Computed values

| Compound | Space group | Functional | Mean atomic volume [Å³ per atom] | observed |
|---|---|---|---|---|
| Mo₆C₅ | C2/m | PET-OMAD-S (machine-learned potential) | 11 | - |
| Sn2GeSiN4 | Pma2 | SevenNet-0 (machine-learned potential) | 14 | - |
| Ge (germanium) | Cmcm | GFN1-xTB (tight binding) | 24 | Ge (Fd-3m): volume 22.63 Å³/atom (diffraction) |
| BeTe | F-43m | DFT (PBEsol) | 22 | - |
| zinc blende Si₀.₅Ge₀.₅ | F4̄3m | DFT (PBE) | 22 | - |
| AlIn5P2As3Sb | P1 | PET-MAD-S 1.6 (machine-learned potential) | 27 | - |
| Ta3Sn | Pm-3n | DFT (PBE) | 19 | volume 18.36 Å³/atom (diffraction) |
| Cd2ZnS2Te | P1 | Stillinger-Weber (force field) | 26 | - |
| PtPdSi2 | Pmc21 | PET-OMat-S (machine-learned potential) | 15 | - |
| Sb₂S₃ (antimony sulfide) | Pnma | PET-OMAD-S+D3(BJ) (machine-learned potential) | 22 | volume 24.37 Å³/atom (diffraction) |
| CuAu-ordered InGaP2 | P-4m2 | PBEsol+D3 | 22 | - |
| ordered Sb₂Se₁.₅Te₁.₅ | Pm | PBE+D3(BJ) | 29 | - |
| MgSiN₂ (magnesium silicon nitride) | R3m | DFT (PBEsol) | 11 | - |
| InGaAl₂S₆ | R3 | r²SCAN+D4 | 18 | - |
| Bi₃SbSeTe₅ | Cm | r²SCAN+rVV10 | 34 | - |
| AlIn7P6As2 | C2 | PET-MAD-S 1.6+D3(BJ) (machine-learned potential) | 25 | - |
| ThS₃ | P2₁/m | r²SCAN+D3(BJ) | 26 | - |
| CdZnAl₃GaO₈ | R3m | MACE-MPA-0 (machine-learned potential) | 11 | - |
| TaAs | I41md | DFT (PBEsol) | 17 | - |
| Bi₂Te₃ (bismuth(III) telluride) | R3̄m | MACE-MPA-0+D3(BJ) (machine-learned potential) | 34 | volume 33.95 Å³/atom (diffraction) |
| Ta₃Nb₃P₄N₂ | P1 | PET-OMat-S (machine-learned potential) | 14 | - |
| ordered SnS₀.₅Se₁.₅ | Pc | rev-vdW-DF2 | 25 | - |
| Mg₃Zn₂CdTe₆ | P31m | PET-OMat-S (machine-learned potential) | 33 | - |
| Mg₆SiSn₂ | Immm | DFT (PBEsol) | 24 | - |